Within SCC-DFTB (tight binding), the neutral Si self-interstitial in diamond cubic silicon (32-atom supercell) (remark: doubtful) is found to have a total magnetic moment per cell of 0.221 μ_B and a max. atomic spin moment m_s of 0.098 μ_B. Within GGA-PBE, the (100) surface of Au (I4/mmm) (15.2 Å film) (remark: doubtful: it includes the strain energy of another functional's geometry) is found to have a surface formation energy of 0.97 J m-2. As measured, Au (Fm-3m) has a mean surface energy of 1.37 J/m² (measurement temperature uncertain). Within GGA-PBEsol, rhombohedral ordered CaSi₁.₂₅Ge₀.₇₅ (R3m) is found to have a density of states N(E) averaged over approximately E_F ± 0.4 eV of 0.269 states/eV per atom and an energy of mixing ΔE_mix (reference states: CaSi₂ and CaGe₂, both in space group R3̄m) of 11.25 meV per atom. Within LDA, tetragonal KFe₂As₂ (I4/mmm) is found to have a theoretical band gap of 0.00 eV. Measurements on it find a band gap of 0 eV (a metal, no gap). orthorhombic Rb₂Pd₃Te₄ (Fddd) was studied in MACE-MPA-0 (machine-learned potential), where its formation energy equals -0.64 eV atom⁻¹. cubic PtInGa (F4̄3m) was studied in revPBE (remark: doubtful: it includes the strain energy of another functional's geometry), where its formation energy equals -0.38 eV atom⁻¹. Within r2SCAN+D3(BJ), monoclinic NbMo₃S₄Se₄ (Pm) is found to have a length of lattice vector a of 5.673 Å, a b of 3.278 Å and a cell parameter along the c axis of 12.60 Å. Within WC, orthorhombic Na₁₂Au₂CuAgO₈ (Amm2) (remark: doubtful: it includes the strain energy of another functional's geometry) is found to have an energy of mixing ΔE_mix (reference states: Na₆AuCuO₄ and Na₆AuAgO₄, both in space group Cmmm) of 1.100 meV per atom. Within GGA-PBEsol, the orthorhombic Cu₂NiSn (100) surface (Pmmn) (slab thickness = 4.3 Å) is found to have a density of states N(E) averaged over approximately E_F ± 0.2 eV of 0.686 states/eV per atom. Within HSE06@PBE, a neutral Te vacancy defect (site 9 of 9) in triclinic BiSbTe₃ (P1) (30-atom supercell) is found to have a theoretical largest spacing between adjacent energy levels near the Fermi level of 0.561 eV and a theoretical ε(lowest unoccupied) − ε(highest occupied) of 0.561 eV. Ta3CN2 (R32) was studied in GGA-PBEsol, where its formation energy equals -1.02 eV atom⁻¹. the monoclinic GaAlO₃ (010) surface (Cc) (slab thickness = 5.6 Å) was studied in r²SCAN, where its mean distance to the closest neighbouring atom equals 1.714 Å, its extent of the slab's atomic coordinates along the surface normal equals 4.236 Å and its minimum atomic pair distance r_min equals 1.676 Å. Within MEAM (force field), monoclinic PdNi₅ (P2/m) (remark: without LO-TO splitting) is found to have an ω_max(Γ) of 302 cm-1. the tetragonal FeCoNi (100) surface (I4mm) (slab thickness = 5.0 Å) was studied in EAM (force field), where its surface formation energy equals 1.99 J m-2. trigonal ordered Si₀.₅Sn₀.₅ (P3m1) was studied in GGA-PBE (remark: doubtful), where its density of states N(E) averaged over approximately E_F ± 0.4 eV equals 0.148 states/eV per atom. tetragonal ordered ZnS₀.₈Te₀.₂ (I4̄m2) was studied in r²SCAN, where its cell volume per atom equals 21.2 Å³/atom. spinel ZnGa2O4 (Fd-3m) was studied in MACE-MPA-0 (machine-learned potential), where its cell volume per atom equals 10.8 Å³/atom. the B1 zinc(II) oxide (001) surface (slab thickness = 10.7 Å) was studied in GGA-PBEsol, where its theoretical E_g (direct) equals 2.201 eV. In the lab, bulk ZnO (P63mc) shows a band gap of 3.37 eV (powder, 10 K, photoluminescence). Within WC, a (112̄0)-oriented film of tungsten phosphide (WP) (thickness ≈ 10 Å) is found to have a vacuum work function of 4.78 eV. Within r²SCAN, orthorhombic YSc₂N₃ (Immm) is found to have a theoretical band gap of 0.38 eV. Within GGA-PBEsol, a (110) slab of tetragonal silver gallium telluride (AgGaTe₂) (I4̄2d) (slab thickness = 6.7 Å) is found to have a mean distance to the closest neighbouring atom of 2.612 Å, an extent of the slab's atomic coordinates along the surface normal of 5.277 Å and a minimum atomic pair distance r_min of 2.532 Å. the rhombohedral InAlNSb (112̄0) surface (R3m) (slab thickness = 5.8 Å) was studied in LDA, where its density of states N(E) averaged over approximately E_F ± 0.2 eV equals 0.165 states/eV per atom. Within HSE06, a freestanding sheet of Sc₃BiSb₄Se₄Te₈ (remark: doubtful: it includes the strain energy of another functional's geometry) is found to have a mixing energy relative to isostructural BiSbSeTe₂ and ScSbSeTe₂ sheets of -8.464 meV per atom. Within GGA-PBEsol, a neutral H vacancy defect (next to 1 Ca, 1 H and 2 Mg) in orthorhombic CaMg₃H₈ (Immm) (24-atom cell, μ_i = μ_i(pure element)) is found to have an energy of formation of 1.29 eV. Within rev-vdW-DF2, a Cd-for-Ag substitution in orthorhombic silver nitrite (AgNO₂) (Imm2) (site fraction 1/8) (remark: doubtful) is found to have a total magnetic moment per cell of 0.421 μ_B and a max. atomic spin moment m_s of 0.046 μ_B. A sheet of CdNi2Br6 (C2/m) (1 layer) was studied in rev-vdW-DF2, where its ionisation energy equals 6.31 eV. Within r²SCAN, orthorhombic strontium stannate (SrSnO₃) (Imma) is found to have a length of lattice vector a of 5.718 Å, a b of 8.050 Å and a cell parameter along the c axis of 5.763 Å. Within GGA-PBEsol, the double perovskite barium yttrium tantalate (110) surface (Fm3̄m) (slab thickness = 11.9 Å) is found to have an ionisation energy of 5.27 eV. Within LDA, monoclinic InGaAlP₃ (Cm) is found to have a theoretical band gap of 1.42 eV. Within GGA-PBEsol, the rhombohedral Zr₂CN (101̄0) surface (R3̄m) (slab thickness = 3.8 Å) is found to have a surface formation energy of 2.76 J m-2. NaBiTe2 (R-3m) was studied in r²SCAN, where its theoretical band gap equals 1.38 eV. Within LDA, neutral antisite Nb on the Te sublattice (next to 3 Nb) in hexagonal NbWTe₄ (P6̄m2) (24-atom cell, μ_i = μ_i(pure element)) (remark: doubtful: it includes the strain energy of another functional's geometry) is found to have an energy of formation of 3.06 eV.